compound	symmetry	case	theory	remark	ω$_{max}$(Γ) [cm-1]	observed
monoclinic GeSSe	#9	-	PBE	without LO-TO splitting	368	-
cubic Al$_{2}$AgTi	#225	-	PET-OMat-S (machine-learned potential)	without LO-TO splitting	284	-
B2 RuAl	#221	-3% [111] uniaxial strain, lateral dimensions fixed	PBEsol	without LO-TO splitting	373	-
Pt2SbAs	P-6m2	-	SevenNet-0 (machine-learned potential)	without LO-TO splitting	141	-
tetragonal ordered Hf$_{0.2}$Zr$_{0.8}$O$_{2}$	#87	+1.5% (100) biaxial strain	SevenNet-l3i5 (machine-learned potential)	without LO-TO splitting	611	-
monoclinic CPb$_{2}$O$_{6}$	#5	-	MACE-MPA-0+D3(BJ) (machine-learned potential)	without LO-TO splitting	973	-
rhombohedral Sc$_{2}$CS	#160	-	LDA	doubtful; without LO-TO splitting	668	-
monoclinic ordered Cd$_{0.5}$Hg$_{0.5}$Se$_{0.25}$Te$_{0.75}$	#6	-	SevenNet-0 (machine-learned potential)	without LO-TO splitting	147	-
orthorhombic Pb$_{4}$C$_{3}$Ge	#38	-	PET-MAD-S 1.6 (machine-learned potential)	without LO-TO splitting	462	-
trigonal WZrK$_{2}$Cl$_{6}$	#164	-	MACE-MPA-0 (machine-learned potential)	doubtful: it relaxed to a cell whose proportions differ from the given one's by over 8%; without LO-TO splitting	266	-
hexagonal Sr$_{3}$BAsO$_{3}$	#194	-	PBE	without LO-TO splitting	1207	-
In4Te2SeS	Cm	-	PET-OMAD-S+D3(BJ) (machine-learned potential)	without LO-TO splitting	276	-
Ga5AlP6	C222	+2.4% biaxial strain in the (001) plane, other dimensions held	PBEsol	without LO-TO splitting	416	-
tetra-auricupride (CuAu)	-	+2% (001) biaxial strain	PBE	without LO-TO splitting	181	-
tetragonal CaSe$_{2}$	#139	-	PET-OMAD-S+D3(BJ) (machine-learned potential)	without LO-TO splitting	247	-
FePd	P63/mmc	-	PBE	without LO-TO splitting	229	-
rhombohedral BAl$_{4}$As$_{3}$Sb$_{2}$	#160	-	PET-OMat-S (machine-learned potential)	without LO-TO splitting	593	-
orthorhombic ordered Ga$_{0.5}$In$_{0.5}$P$_{0.5}$Sb$_{0.5}$	#25	+2% (001) biaxial strain	PET-OMAD-S (machine-learned potential)	without LO-TO splitting	291	-
trigonal ordered In$_{0.5}$Al$_{0.5}$Sb	#156	+2% [11-20] uniaxial strain	r2SCAN	without LO-TO splitting	308	-
MgS	P63mc	+1% biaxial strain in the (0001) plane	PBEsol	without LO-TO splitting	409	unstrained MgS (Fm-3m): highest zone-centre phonon 240 cm⁻¹ (infrared spectroscopy)
In2AlGaO6	R3	-2% biaxial strain in the (0001) plane	PBE	without LO-TO splitting	657	-
orthorhombic ordered In$_{0.5}$Al$_{0.5}$P$_{0.75}$Sb$_{0.25}$	#35	-	PET-OMAD-S (machine-learned potential)	without LO-TO splitting	385	-
hexagonal indium monotelluride	#194	-2.4% (0001) biaxial strain	PBE+D3(BJ)	without LO-TO splitting	210	-
KNaTiF6	F-43m	-	PET-MAD-S 1.6 (machine-learned potential)	without LO-TO splitting	610	-
trigonal AlGa$_{2}$PAs$_{2}$	#156	-1.5% (11-20) biaxial strain	PBEsol	without LO-TO splitting	425	-
tetragonal ordered PbSe$_{0.5}$Te$_{0.5}$	#99	-	GFN1-xTB (tight binding)	without LO-TO splitting	150	-
gallium(II) sulfide	-	sheet, ΔL/L$_{0}$ = +1% along the in-plane direction orthogonal to a shortest lattice vector, other dimensions clamped	PET-MAD-S 1.6 (machine-learned potential)	without LO-TO splitting	365	-
cubic AgS	#216	using the AgSe cell parameters	PET-OMat-S (machine-learned potential)	without LO-TO splitting	136	-
hexagonal CuTi	#187	-	PBEsol	without LO-TO splitting	251	-
hexagonal silicon carbide	#187	-	PBE	without LO-TO splitting	858	SiC (3C (zinc blende), F-43m): highest zone-centre phonon 797.5 cm⁻¹ (292 K, FTIR reflectance)
B1 silver chloride	-	-	LAK	without LO-TO splitting	100	highest zone-centre phonon 119 cm⁻¹ (25 K, far-infrared reflection)
antiperovskite SnSc$_{3}$C	-	-	PET-OMat-S (machine-learned potential)	without LO-TO splitting	495	-